DFT results

* rubidium scandium oxide RbScO2 in I-42d: HSE06 volume 19.2 Å³ per atom; vs expt.: RbScO2 (P63/mmc): volume 14.63 Å³/atom (diffraction)
* SrPt2Al3 in P6/mmm: r²SCAN volume 18.8 Å³ per atom
* NH4HPI3 in P-1: PBE+D3 volume 20.3 Å³ per atom
* rubidium aluminum hydride Rb2Al2H3 in C2/m: r²SCAN volume 25.4 Å³ per atom
* Ba(OH)2 in Cc: r²SCAN+rVV10 volume 12.0 Å³ per atom; vs expt.: Ba(OH)2 (P21/c): volume 12.65 Å³/atom (10 K, diffraction)
* HgAl2Te4 in I-4: r²SCAN volume 32.9 Å³ per atom
* Cs3VCl6 in P21/c: GGA-PBE volume 36.1 Å³ per atom
* sodium copper arsenide Na4CuAs2 in R-3m: GGA-PBE volume 26.3 Å³ per atom